DFT results

Crystal, Space group, Case, Method, Remark, Result, experimental value
SrAl2Te4, P4/nbm, -, MN15, -, computed minimum direct band gap 3.606 eV, -
bismuth oxide (BiO2), No. 15, "+3% [001] uniaxial strain, lateral dimensions fixed", DFT-PBEsol, -, strain energy 6.295 meV per atom; σ_uniaxial (tensile > 0) 4.652 GPa, -
Ba-Au-In compound BaAuIn3, No. 107, -, r²SCAN+SOC, -, volume per atom 28 A^3/atom, -
rubidium lead iridium hydride (RbPbIrH6), No. 156, -, rSCAN, doubtful: it includes the strain energy of another functional's geometry, E_f -0.2 eV per atom, -
chromium aluminum gallium carbide (Cr6Al2GaC3), No. 12, -, MS-PBEl, doubtful, volume per atom 11 A^3/atom, -
magnesium zinc oxide (Mg5ZnO6), No. 164, -, DFT-PBEsol, without LO-TO splitting, highest-frequency Γ mode without LO–TO splitting 676 cm^-1, -
RbIBr2, No. 166, constrained to the KIBr2 lattice, DFT-PBEsol, without LO-TO splitting, highest-frequency Γ mode without LO–TO splitting 172 cm^-1, -
PbSbO2I, No. 11, -, DFT (r2SCAN), -, E_f -1.3 eV per atom, -
TaPd2, I4/mmm, -, hybrid DFT (HSE06), -, computed E_gap 0.0 eV, -
Sc3Pd2Zn3Si, P-62m, -, PET-OMAD-S (machine-learned potential), -, bulk modulus B0 101 GPa, -
ordered Hf0.75Zr0.25O2, No. 10, -, DFT (LDA), -, electron effective mass 0.86 m0, -
In5NP4, No. 160, uniaxially strained by -3% along [0001], DFT-PBEsol, -, min. optical phonon freq. at Γ (imag. as negative) 35.05 cm^-1, -
ordered Sr0.5Ca0.5O2, No. 12, -, MS1, doubtful: it relaxed to a cell whose proportions differ from the given one's by over 8%, volume per atom 14 A^3/atom, -
GaAl5P3Sb3, No. 25, -, DFT (LDA), doubtful: the gap is so narrow that the bands may be crossed or inverted, computed minimum direct band gap 0.148 eV, -
wurtzite InAs, -, -, hybrid DFT (HSE06), -, computed E_gap 0.4 eV, "InAs (wurtzite, P63mc): band gap 0.48 eV (nanostructure, 10 K, polarized photocurrent spectroscopy)"
Pd-Li-Sn compound Pd2LiSn, No. 225, -, DFT (r2SCAN), -, "D_calc 9.016 g/cc; average nearest-neighbor distance 2.726 Å; cell length a 6.294 Å; ⟨dNN⟩ (Li site, 8-fold coordination) 2.726 Å", "a = 6.264 Å (Heusler L21, 300 K, powder XRD)"
Ti-Nb-W-Al compound Ti3Nb3W2Al4, No. 139, -, optB86b-vdW, -, volume per atom 16 A^3/atom, -
rubidium potassium oxide (RbKO), No. 216, -, SevenNet-0 (machine-learned potential), -, min. optical phonon freq. at Γ (imag. as negative) 118.5 cm^-1, -
cesium scandium telluride (CsScTe2), No. 194, -, DFT-PBEsol, -, computed minimum direct band gap 1.282 eV, -
ordered Ge0.2Si0.8C, No. 160, -, HISS, -, computed E_gap 2.5 eV, -
ZrIr2Co, C2/m, -, LDA+SOC, -, N(E) within ~0.4 eV of EF 0.987 states/eV per atom, -
alpha-cristobalite GeO2, -, "+2.25% [100] uniaxial strain, lateral dimensions fixed", DFT-PBEsol, -, min. optical phonon freq. at Γ (imag. as negative) 66.89 cm^-1; average electronic part of the relative permittivity 2.945; long-wavelength index of refraction (isotropic average) 1.716, "unstrained GeO2 (P42/mnm): electronic permittivity 4.4 (along c); unstrained GeO2 (quartz, P3121): refractive index 1.735"
WMoSi2, Imm2, -, DFT (r2SCAN), -, E_f -0.2 eV per atom, -
Rh-Al compound RhAl3, No. 59, -, DFT (r2SCAN), -, volume per atom 14 A^3/atom, -